Simulation summary

## Hf₃PtS₄Se₄ in Cm, neutral sulfur-site vacancy (site 1 of 4), simulation box of 24 atoms
B3LYP results
computed widest gap near the Fermi level: 1.628 eV
computed gap between filled and empty levels: 1.628 eV

## Fe₃Al₂Si₃ in P1̄, germanium-for-silicon substitution (6-fold site), 1-in-12 replacement
AM05 results
computed widest gap near the Fermi level: 0.207 eV
computed gap between filled and empty levels: 0.207 eV
experimental value: undoped Fe3Al2Si3 (P-1): band gap = 0.18 eV (polycrystal, Arrhenius plot of resistivity)

## SrCu2O2 in I41/amd, Sc substituting for Cu, 1 in 12
PBE0 results
computed widest gap near the Fermi level: 1.754 eV
computed gap between filled and empty levels: 1.459 eV
experimental value: undoped SrCu2O2 (tetragonal, I41/amd): optical gap = 3.3 eV (direct, approximate)

## orthorhombic LaInO3 in Pnma
DD-PBE0+SOC results
computed widest gap near the Fermi level: 4.827 eV
computed gap between filled and empty levels: 4.827 eV